Simulation summary

Ba2TeH2 (I4/mmm, no. 139) by HSE -> calculated bandgap energy 2.44 eV
ZrMo2O8 (Pmn21) by r²SCAN -> atomic volume 18.1 A^3/atom [measured: volume 17.87 Å³/atom (diffraction)]
Te (P3121, no. 152) by GGA-PBEsol (remark: doubtful: it relaxed to a cell whose proportions differ from the given one's by over 8%; without LO-TO splitting) -> highest phonon wavenumber at q = 0 (without LO–TO splitting) 126 cm^-1 [measured: highest zone-centre phonon 141.2 cm⁻¹ (powder, Raman)]
NbCuNi6 (Cmmm, no. 65), (001)-plane biaxial strain: -3% by r²SCAN+SOC -> calculated bandgap energy 0.00 eV
Hg4STeSe2 (Cm, no. 8) by r²SCAN -> atomic volume 30.0 A^3/atom
Mg2CdHgTe4 (P3m1, no. 156), (0001)-plane biaxial strain: -2% by r²SCAN (remark: without LO-TO splitting) -> highest phonon wavenumber at q = 0 (without LO–TO splitting) 276 cm^-1
MgCdHg4Te6 (P3m1, no. 156), (0001)-plane biaxial strain: +1.5% by MN15 -> calculated bandgap energy 1.05 eV
InAl2PAs2 (I-4m2, no. 119) by LDA -> enthalpy of formation -0.41 eV/atom
NbWSSe3 (P3m1, no. 156) by rVV10 -> atomic volume 21.4 A^3/atom
HfSi2GeO8 (Cmm2, no. 35) by LDA -> me* 0.47 m_0
NbMoSe3Te (P3m1), -3% biaxial strain in the (0001) plane by HSE06+D3(BJ) -> average DOS within approximately ±0.2 eV of the Fermi level 0.399 states/eV per atom, E_strained − E_unstrained 26.93 meV atom⁻¹, average in-plane normal stress (+ tensile, − compressive) -7.114 GPa
Sr2AgAuO4 (C2/m, no. 12) by r²SCAN -> atomic volume 15.6 A^3/atom
VPd (Pmma, no. 51) by MACE-MPA-0 (machine-learned potential) -> Hill shear modulus 47.52 GPa, E_VRH 129.2 GPa, VRH Poisson's ratio 0.360, longitudinal acoustic velocity (polycrystalline average) 4.867 km/s, transverse elastic wave velocity in the polycrystal 2.278 km/s, θD^el 314.8 K
AgZnAlTe3 (Cm, no. 8) by GGA-PBEsol -> me* 0.09 m_0
Zr4N (Pm-3m, no. 221) by WC -> average DOS within approximately ±0.2 eV of the Fermi level 0.833 states/eV per atom
YNbO4 (P2/c, no. 13) by r²SCAN -> lowest zone-center optical phonon frequency (negative if imaginary) 138.2 cm^-1, average high-frequency dielectric constant 4.548, mean long-wavelength refractive index 2.133